formula, space group, case, theory, remark, result, lab value
Ru3CoNi2Al6, "I4/mmm, No. 139", "neutral aluminum antisite on the ruthenium site (site 2 of 2), 24-atom cell, from the pure elements", HSE06, doubtful: it includes the strain energy of another functional's geometry, formation energy 2.9 eV, -
Cd2Zn4STeSe4, "Cm, No. 8", -, HSE06, -, mean distance from Te to its 4 nearest neighbours 2.615 Å; mean distance from Se to its 4 nearest neighbours 2.544 Å, -
bismuth indate, "Pnma, No. 62", "thallium-for-indium substitution, 25% Tl", HSE06, -, lattice constant a 6.082 Å; lattice constant b 8.151 Å; lattice constant c 5.615 Å; mean distance from the doped site to its 6 nearest neighbours 2.266 Å; change in volume per atom 1.834 %, -
Mn6B2Si, "Immm, No. 71", "neutral silicon vacancy (10-fold site), 36-atom cell", PBEsol+DMFT, -, largest lasting moment of a d shell in the paramagnet 1.667 μB; largest instantaneous moment of a d shell 2.488 μB, -
Pt5Sn, Cmmm, "(010) surface, 11.9 Å film", TM, -, work function 5.4 eV, -
Pd3Al, "I4/mcm, No. 140", "germanium-for-aluminum substitution, 1 in 8", optB88-vdW, -, density of states within about 0.4 eV of the Fermi level 0.546 states/eV per atom, -
TaRh2, "Pnma, No. 62", -, r2SCAN, -, density of states within about 0.4 eV of the Fermi level 0.537 states/eV per atom, -
ordered Ba0.5Sr0.5Pt4B, "P6/mmm, No. 191", "neutral platinum vacancy (13-fold site), 36-atom cell", r²SCAN+D3(BJ), -, density of states within about 0.4 eV of the Fermi level 0.464 states/eV per atom, -
Zr5CoPb3, P63/mcm, "Al substituting for Co, 1 in 4", r2SCAN, -, density of states within about 0.4 eV of the Fermi level 0.779 states/eV per atom, -
ZrWO4, I41/amd, -, MS0, doubtful: it includes the strain energy of another functional's geometry, formation energy -2.4 eV per atom, -
α-AgGaO2, R-3m, "Ru substituting for Ga, 1 in 7", PBEsol, doubtful: two programs disagree under PBEsol, largest spin moment on one atom 0.848 μB, -
Ti4Ru5Ga, "P4/mmm, No. 123", "(110) face, 4.3 Å film", PBEsol, -, work function 4.6 eV, -
Sc2Ni2Zn, "Immm, No. 71", -, HSE06, -, calculated band gap 0.0 eV, -
alpha-uranium trioxide, "P-3m1, No. 164", "(10-10) face, 13.0 Å film", rVV10+U, -, surface energy 0.9 J/m², -
MoPt5Cu4, "P4/mmm, No. 123", "(101) face, 8.2 Å film", AM05, -, work function 4.8 eV, -
CoNi3Al4, Cmmm, "Zn substituting for Al, 6.25% Zn", HISS, doubtful, net spin moment of the cell 7.495 μB, -
La4SbAs2Te, "P2/m, No. 10", "neutral tellurium vacancy, 32-atom cell", HSE06, -, density of states within about 0.4 eV of the Fermi level 0.343 states/eV per atom, -
B1 barium oxide, -, -, rigid-ion Morse (force field), -, shear modulus (Hill average) 29.22 GPa; Young's modulus (Hill average) 74.94 GPa; elastic constant C11 137.9 GPa; elastic constant C12 17.12 GPa; elastic constant C44 17.12 GPa; Poisson's ratio (Hill average) 0.282, "shear modulus 36 GPa (cubic, single crystal, 298 K, Hill average from single-crystal moduli), C11 125.7 GPa (single crystal, 293 K, ultrasonic), C12 50.03 GPa (rock salt, 298 K), C44 35.5 GPa (single crystal, 293 K, ultrasonic), Poisson's ratio 0.297 (isotropic average of measured elastic constants)"
Zr4Co, "Ibam, No. 72", "(010) face, 12.6 Å film", PBEsol, -, work function 3.5 eV, -
Sn2Si2CGe3, "Cmm2, No. 35", -, GFN1-xTB (tight binding), -, bulk modulus 83 GPa, -
Ba2CrF6, "Cmce, No. 64", -, r2SCAN, -, net magnetic moment 0.4 μB per atom, -
RbNa2SbO4, "I-42m, No. 121", -, r2SCAN, -, formation energy -1.7 eV per atom, -
tetragonal spinel ZnV2O4, -, "lead-for-vanadium substitution, 1 in 8", r2SCAN, doubtful: it includes the strain energy of another functional's geometry, substitution energy 6.9 eV, -
Cd3ZnTe4, Pmc21, "neutral Cu interstitial, 32-atom cell", r2SCAN, -, largest shift of a host atom 0.096 Å, -
copper tungstate, "P21/c, No. 14", "(001) face, 7.9 Å film", MACE-MPA-0 (machine-learned potential), not the ground state, surface energy 0.6 J/m², -
BaIr, "R-3m, No. 166", "(11-20) face, 8.7 Å film", r2SCAN, doubtful, work function 2.3 eV, -
ordered AlAs0.4Sb0.6, "Cm, No. 8", "(010) face, 4.2 Å film", HSE12s, -, calculated smallest direct gap 2.311 eV, -
Mn5Al, "Cmmm, No. 65", -, PBEsol, -, lattice constant a 3.881 Å; lattice constant b 8.799 Å; lattice constant c 3.885 Å, -
Ti2Ga3, "P4/m, No. 83", "(100) face, 9.3 Å film", HSE06, -, density of states within about 0.2 eV of the Fermi level 0.434 states/eV per atom, -
YRhZn3Cd, "R3m, No. 160", -, SOGGA, doubtful: the gap is so narrow that the bands may be inverted, hole mass (harmonic mean over directions) 0.136 m_e, -
Ba2PtGa, "R3m, No. 160", "(11-20) face, 4.5 Å film", PBEsol, -, calculated band gap 0.0 eV, -
Ta8V, "I4/mmm, No. 139", "scandium-for-tantalum substitution (14-fold site), 1 in 24", SG4, -, density of states within about 0.4 eV of the Fermi level 1.399 states/eV per atom, -